Simulation summary

Task: estimate the PBE result for Zr<sub>3</sub>HfSi<sub>4</sub>O<sub>4</sub> in I4mm, tetragonal.
Answer: calculated band gap 0.0 eV

Q: What does PBEsol give for Be<sub>4</sub>TeO<sub>7</sub> in F-43m, cubic ((111) biaxial strain, ε = -1%)?
A: The electron effective mass is 0.32 electron masses.

As measured, BaZrO3 (Pm-3m) at ambient pressure has a volume of 14.73 Å³/atom (diffraction).
Q: What does PET-OMat-S (machine-learned potential) give for cubic BaZrO3 in Pm-3m (at 6 GPa)?
A: The volume is 15 Å³ per atom.

Q: What does PBE give for AlAgAu in R3m, rhombohedral?
A: The volume is 17 Å³ per atom.

Q: What does PBEsol give for KCuPbN2 in P-4m2 (remark: doubtful: it includes the strain energy of another functional's geometry)?
A: The formation energy is 0.7 eV per atom.

Task: estimate the PBE result for Hf3Si3N8 in Pm.
Answer: electron effective mass 0.64 electron masses

Task: estimate the MACE-MPA-0 (machine-learned potential) result for TaNbN2 in P-6.
Answer: volume 11 Å³ per atom

Task: estimate the PBEsol result for Ni<sub>4</sub>GeSi in Pmn2<sub>1</sub>, orthorhombic (+2% uniaxial strain parallel to [010]).
Answer: volume 11 Å³ per atom

Q: What does PBEsol give for Ti<sub>2</sub>SrBaO<sub>6</sub> in Pm, monoclinic (+1.6% (100) biaxial strain, out-of-plane dimension fixed)?
A: The mean distance to the nearest neighbour is 2.065 Å, the shortest distance from Ti to its first shell of neighbours is 1.829 Å and the longest distance from Ti to its first shell of neighbours is 2.247 Å.

Task: estimate the PBE result for BaCaCd2O4 in P4/mmm.
Answer: volume 17 Å³ per atom

Q: What does PBE give for a sheet of GeSSe (-3% biaxial strain in its plane) (remark: doubtful: the k-mesh, or the interpolation on it, may be too coarse)?
A: The lowest optical phonon at the zone centre (negative if imaginary) is 123.1 cm⁻¹.

Measurements on Sn (Fd-3m) find a C11 of 69 GPa (semiconducting form), a C12 of 29.3 GPa (gray tin) and a C44 of 36.2 GPa (inelastic neutron scattering). Measurements on Sn (tetragonal (white tin), I41/amd) find a Young's modulus of 53 GPa. Measurements on Sn (tetragonal, I41/amd) find a Poisson's ratio of 0.33 (298 K). Measurements on Sn (β, I41/amd) find a shear modulus of 18 GPa.
Q: What does LDA give for alpha-Sn?
A: The shear modulus (Hill average) is 23.54 GPa, the Young's modulus (Hill average) is 60.22 GPa, the elastic constant C11 is 67.20 GPa, the elastic constant C12 is 34.63 GPa, the elastic constant C44 is 30.13 GPa and the Poisson's ratio (Hill average) is 0.279.